Computed values

formula  symmetry  functional  remark  result  experiment
rhombohedral Sc₂Co₃Al  R3̄m, rhombohedral  r2SCAN+rVV10  the magnetic order is undecided  largest atomic magnetic moment 1.57 Bohr magnetons; volume magnetization μ0M 0.00 T; Fermi-level spin polarization magnitude 0.00 %; energetic preference for ferromagnetism over the lowest-lying alternative ordering -3 meV per magnetic atom  -
Rb8Li8Mg7FeO16  Cm  DFT (r2SCAN)  the magnetic order is undecided  largest atomic magnetic moment 3.13 Bohr magnetons; volume magnetization μ0M 0.08 T; energetic preference for ferromagnetism over the lowest-lying alternative ordering -1 meV per magnetic atom  -
orthorhombic DyCrO₃  Pnma, orthorhombic  DFT (r2SCAN)  4f moments left out  largest atomic magnetic moment 2.33 Bohr magnetons; volume magnetization μ0M 0.00 T; energetic preference for ferromagnetism over the lowest-lying alternative ordering -34 meV per magnetic atom  ordered moment = 9.6 μB (orthorhombic perovskite, for Dy, neutron diffraction)
cubic La₃LuCu₂₈O₄₈  Fm3̄, cubic  r2SCAN+U  -  largest atomic magnetic moment 0.85 Bohr magnetons; volume magnetization μ0M 0.00 T  -
low-temperature tetragonal La₂NiO₄  -  r2SCAN+U  -  largest atomic magnetic moment 1.61 Bohr magnetons; volume magnetization μ0M 0.00 T; energetic preference for ferromagnetism over the lowest-lying alternative ordering -119 meV per magnetic atom  ordered moment = 1.7 μB (for Ni, roughly)
Li2Mn3F8  P4332  r2SCAN+U  the magnetic order is undecided  largest atomic magnetic moment 4.21 Bohr magnetons; volume magnetization μ0M 1.10 T; energetic preference for ferromagnetism over the lowest-lying alternative ordering 0.0 meV per magnetic atom  -
monoclinic WB₃₁N₃₂  C2, monoclinic  r2SCAN+rVV10  the magnetic order is undecided  largest atomic magnetic moment 0.30 Bohr magnetons; volume magnetization μ0M 0.00 T; energetic preference for ferromagnetism over the lowest-lying alternative ordering 0.0 meV per magnetic atom  -
monoclinic Mg₈MnSc₁₅O₃₂  C2/m, monoclinic  PBE0  the magnetic order is undecided  largest atomic magnetic moment 3.38 Bohr magnetons; volume magnetization μ0M 0.07 T  -
triclinic Ca₇Sc₁₆RhSe₃₂  P1̄, triclinic  HSEsol  the magnetic order is undecided  largest atomic magnetic moment 0.74 Bohr magnetons; volume magnetization μ0M 0.01 T  -
tetragonal CrPd₅As  P4/mmm, tetragonal  DFT (r2SCAN)  -  largest atomic magnetic moment 3.54 Bohr magnetons; volume magnetization μ0M 0.00 T; Fermi-level spin polarization magnitude 0.00 %; energetic preference for ferromagnetism over the lowest-lying alternative ordering -43 meV per magnetic atom  -
triclinic Hg₈Cd₁₅WSe₁₆S₈  P1, triclinic  r2SCAN+rVV10  -  largest atomic magnetic moment 1.36 Bohr magnetons; volume magnetization μ0M 0.00 T; Fermi-level spin polarization magnitude 0.00 %; energetic preference for ferromagnetism over the lowest-lying alternative ordering -9 meV per magnetic atom  -
orthorhombic NdCrO₃  Pnma, orthorhombic  hybrid DFT (HSE06)  4f moments left out  largest atomic magnetic moment 2.40 Bohr magnetons; volume magnetization μ0M 0.00 T; energetic preference for ferromagnetism over the lowest-lying alternative ordering -47 meV per magnetic atom  ordered moment = 2.55 μB (for Cr, 4.2 K)
orthorhombic ScMoO₄  Pbcn, orthorhombic  r2SCAN0  -  largest atomic magnetic moment 0.51 Bohr magnetons; volume magnetization μ0M 0.00 T; energetic preference for ferromagnetism over the lowest-lying alternative ordering -1 meV per magnetic atom  -
triclinic Zn₄Cr₃Sb(P₂O₇)₄  P1, triclinic  r2SCAN+U  -  largest atomic magnetic moment 3.13 Bohr magnetons; volume magnetization μ0M 0.00 T; energetic preference for ferromagnetism over the lowest-lying alternative ordering -1 meV per magnetic atom  -
tetragonal Co₃Ga₂  P4/mmm, tetragonal  DFT (r2SCAN)  the magnetic order is undecided  largest atomic magnetic moment 2.19 Bohr magnetons; volume magnetization μ0M 0.49 T; Fermi-level spin polarization magnitude 30 %; energetic preference for ferromagnetism over the lowest-lying alternative ordering 73 meV per magnetic atom  -
monoclinic Ca₂TiRuO₆  P2₁/c, monoclinic  DFT (r2SCAN)  -  largest atomic magnetic moment 1.13 Bohr magnetons; volume magnetization μ0M 0.21 T; Fermi-level spin polarization magnitude 100 %; energetic preference for ferromagnetism over the lowest-lying alternative ordering 19 meV per magnetic atom  -
monoclinic GdPd₃As₂  C2/m, monoclinic  DFT (r2SCAN)  the magnetic order is undecided  largest atomic magnetic moment 7.07 Bohr magnetons; volume magnetization μ0M 0.00 T; Fermi-level spin polarization magnitude 0.00 %; energetic preference for ferromagnetism over the lowest-lying alternative ordering -1 meV per magnetic atom  -
monoclinic Cd₁₁V(CN₂)₁₂  C2/m, monoclinic  B3LYP  the magnetic order is undecided  largest atomic magnetic moment 2.35 Bohr magnetons; volume magnetization μ0M 0.05 T  -
monoclinic ScWO₄  P2/c, monoclinic  r2SCAN+U  -  largest atomic magnetic moment 0.40 Bohr magnetons; volume magnetization μ0M 0.00 T; energetic preference for ferromagnetism over the lowest-lying alternative ordering -9.9 meV per magnetic atom  -
RbFeCl4  Pnma  r2SCAN+U+rVV10  -  largest atomic magnetic moment 3.90 Bohr magnetons; volume magnetization μ0M 0.00 T; energetic preference for ferromagnetism over the lowest-lying alternative ordering -7 meV per magnetic atom  -
tetragonal La₂Rh₄SnSb₃  P4mm, tetragonal  DFT (r2SCAN)  the magnetic order is undecided  largest atomic magnetic moment 0.33 Bohr magnetons; volume magnetization μ0M 0.04 T; Fermi-level spin polarization magnitude 7 %; energetic preference for ferromagnetism over the lowest-lying alternative ordering 1 meV per magnetic atom  -
rhombohedral Mg₈ZnIr₇F₄₈  R3̄, rhombohedral  DFT (r2SCAN)  the magnetic order is undecided  largest atomic magnetic moment 0.62 Bohr magnetons; volume magnetization μ0M 0.13 T; Fermi-level spin polarization magnitude 100 %; energetic preference for ferromagnetism over the lowest-lying alternative ordering 2 meV per magnetic atom  -
triclinic InMo₇(P₂O₇)₈  P1̄, triclinic  r2SCAN+U  -  largest atomic magnetic moment 1.15 Bohr magnetons; volume magnetization μ0M 0.15 T; energetic preference for ferromagnetism over the lowest-lying alternative ordering 1 meV per magnetic atom  -
triclinic Hg₃Cd₈CrTe₁₂  P1, triclinic  r2SCANh  -  largest atomic magnetic moment 3.68 Bohr magnetons; volume magnetization μ0M 0.06 T  -